Calculated properties

At the PBE+D3 level, the ordered Cd0.5Zn0.5S (11-20) surface (P3m1, #156) (d_slab = 7.9 Å) shows an ionization energy of 6.1 eV. According to PBE+D3(BJ), the CsPbBr3 (010) surface (Pnma, #62) (d_slab = 9.0 Å) has an ionization energy of 5.8 eV. In experiments on CsPbBr3 (orthorhombic perovskite, Pnma), the ionisation energy is 5.61 eV (film, UPS).